With r2SCAN with independent particles and HSE06's gap, we obtain for triclinic NbNaI2Cl6 [P-1, #2] (gap: HSE06, wavelength: 620, thickness: 500) an independent-particle electronic dielectric constant of 4.86. With an independent-particle absorption spectrum (r2SCAN+D4, shifted to HSE06's gap), we obtain for orthorhombic W2O3Cl6 [Cmm2, #35] an independent-particle electronic dielectric constant of 4.25, a static birefringence Δn (IPA) of 0.289, a static refractive index in the independent-particle approximation of 2.06 and a calculated energy of the absorption threshold above the fundamental gap of 0.08 eV. With r2SCAN+rVV10 with independent particles and HSE06's gap, we obtain for monoclinic SrN3Cl [P2_1/m, #11] (gap: HSE06, wavelength: 589, thickness: 500) an independent-particle electronic dielectric constant of 3.51. With r2SCAN with independent particles and G0W0's gap, we obtain for rock salt lithium chloride (gap: G0W0, wavelength: 157, thickness: 500) an independent-particle electronic dielectric constant of 2.68. In the lab, it shows an electronic permittivity of 2.78. Calculations on trigonal Sb4O5 [P3m1, #156] with r2SCAN with independent particles and HSE06's gap yield an independent-particle electronic dielectric constant of 4.64, an Abbe number Vd of 10.0, a polarization anisotropy of the absorption onset of 0.00 eV, a photovoltaic efficiency limit for an absorber thickness of 500 nm of 3.1 % and a linear absorption coefficient at a wavelength of 589 nm of 0.00 per μm. Calculations on orthorhombic InScOBr2 [Cmcm, #63] with r2SCAN+rVV10 with independent particles and HSE06's gap yield an independent-particle electronic dielectric constant of 4.95, an Abbe number Vd of 10.8, a polarization anisotropy of the absorption onset of 0.36 eV, a photovoltaic efficiency limit for an absorber thickness of 500 nm of 4.5 % and a linear absorption coefficient at a wavelength of 589 nm of 0.00 per μm. Calculations on hexagonal CdRbSb [P6_3/mmc, #194] with r2SCAN+rVV10 with independent particles and HSE06's gap yield an independent-particle electronic dielectric constant of 10.38, a polarization anisotropy of the absorption onset of 1.55 eV, a photovoltaic efficiency limit for an absorber thickness of 500 nm of 24.5 % and a linear absorption coefficient at a wavelength of 589 nm of 11.42 per μm. With r2SCAN with independent particles and HSE06's gap, we obtain for rhombohedral In4Hg2SeS7 [R3m, #160] (gap: HSE06, wavelength: 589, thickness: 500) an independent-particle electronic dielectric constant of 7.46. With r2SCAN+rVV10 with independent particles and r2SCAN+rVV10's gap, we obtain for trigonal BiTeI (bismuth telluroiodide) [P3m1, #156] an independent-particle electronic dielectric constant of 11.94 and a polarization anisotropy of the absorption onset of 0.04 eV. In the lab, it shows an electronic permittivity of 19 (in the basal plane). With r2SCAN+rVV10 with independent particles and HSE06's gap, we obtain for orthorhombic AuSbO4 [Cmmm, #65] an independent-particle electronic dielectric constant of 4.52, a polarization anisotropy of the absorption onset of 0.48 eV, a photovoltaic efficiency limit for an absorber thickness of 500 nm of 4.1 % and a linear absorption coefficient at a wavelength of 589 nm of 0.00 per μm. Calculations on 1T-TiS2 [P-3m1] with an independent-particle absorption spectrum (r2SCAN+D4, shifted to HSE06's gap) yield an independent-particle electronic dielectric constant of 13.68, a static birefringence Δn (IPA) of 0.940, a static refractive index in the independent-particle approximation of 3.70 and a calculated energy of the absorption threshold above the fundamental gap of 0.52 eV. Experimentally, TiS2 (P-3m1) has an electronic permittivity of 13.7 (in the basal plane, infrared reflectivity) and a refractive index of 3.7. Calculations on monoclinic AuRbI3 [C2/m, #12] with r2SCAN+rVV10 with independent particles and HSE06's gap yield an independent-particle electronic dielectric constant of 8.93 and a polarization anisotropy of the absorption onset of 0.54 eV. With r2SCAN with independent particles and G0W0's gap, we obtain for thortveitite-type calcium pyroarsenate an independent-particle electronic dielectric constant of 2.66, an Abbe number Vd of 71.5, a polarization anisotropy of the absorption onset of 0.70 eV and a linear absorption coefficient at a wavelength of 230 nm of 0.00 per μm. With r2SCAN+rVV10 with independent particles and HSE06's gap, we obtain for trigonal cesium antimony chloride [P-3m1, #164] an independent-particle electronic dielectric constant of 3.98, an Abbe number Vd of 8.6, a polarization anisotropy of the absorption onset of 0.18 eV, a photovoltaic efficiency limit for an absorber thickness of 500 nm of 4.0 % and a linear absorption coefficient at a wavelength of 589 nm of 0.00 per μm. Calculations on monoclinic SrBaNI [P2/m, #10] with an independent-particle absorption spectrum (r2SCAN+rVV10, shifted to HSE06's gap) yield an independent-particle electronic dielectric constant of 5.09, a static birefringence Δn (IPA) of 0.043, a static refractive index in the independent-particle approximation of 2.26, a polarization anisotropy of the absorption onset of 0.22 eV and a calculated energy of the absorption threshold above the fundamental gap of 0.55 eV. Calculations on monoclinic Ag3I5 [C2, #5] with r2SCAN+rVV10 with independent particles and HSE06's gap yield an independent-particle electronic dielectric constant of 6.25, a polarization anisotropy of the absorption onset of 0.37 eV and a photovoltaic efficiency limit for an absorber thickness of 500 nm of 22.5 %. Calculations on tetragonal Al4Ga5Rb3 [I-4m2, #119] with r2SCAN with independent particles and r2SCAN's gap yield an independent-particle electronic dielectric constant of 33.53 and a polarization anisotropy of the absorption onset of 0.19 eV. With r2SCAN with independent particles and HSE06's gap, we obtain for orthorhombic GaNaCs2P2 [Ibam, #72] (gap: HSE06, wavelength: 589, thickness: 500) an independent-particle electronic dielectric constant of 6.43. Calculations on tetragonal SnCd2SiP4 [I-4, #82] with r2SCAN+rVV10 with independent particles and r2SCAN+rVV10's gap yield an independent-particle electronic dielectric constant of 10.41 and a polarization anisotropy of the absorption onset of 0.09 eV. With r2SCAN with independent particles and r2SCAN's gap, we obtain for hexagonal Na3As (sodium arsenide) [P6_3/mmc, #194] an independent-particle electronic dielectric constant of 7.59 and a polarization anisotropy of the absorption onset of 0.22 eV. With r2SCAN+rVV10 with independent particles and r2SCAN+rVV10's gap, we obtain for rhombohedral BiAu3K3Sb [R3m, #160] an independent-particle electronic dielectric constant of 12.40 and a polarization anisotropy of the absorption onset of 0.57 eV. With r2SCAN+rVV10 with independent particles and HSE06's gap, we obtain for orthorhombic TiK4Se4 [Pnma, #62] an independent-particle electronic dielectric constant of 4.15, an Abbe number Vd of 8.8, a polarization anisotropy of the absorption onset of 0.03 eV, a photovoltaic efficiency limit for an absorber thickness of 500 nm of 2.4 % and a linear absorption coefficient at a wavelength of 589 nm of 0.00 per μm. With an independent-particle absorption spectrum (r2SCAN, shifted to HSE06's gap), we obtain for rhombohedral GaLuSeS [R3m, #160] an independent-particle electronic dielectric constant of 7.94, a static birefringence Δn (IPA) of 0.099, a static refractive index in the independent-particle approximation of 2.82, a polarization anisotropy of the absorption onset of 0.25 eV and a calculated energy of the absorption threshold above the fundamental gap of 1.42 eV. Calculations on hexagonal AgBa2PI2 [P6_3/mmc, #194] with r2SCAN+rVV10 with independent particles and HSE06's gap yield an independent-particle electronic dielectric constant of 5.93, a polarization anisotropy of the absorption onset of 0.99 eV, a photovoltaic efficiency limit for an absorber thickness of 500 nm of 27.3 % and a linear absorption coefficient at a wavelength of 589 nm of 6.41 per μm.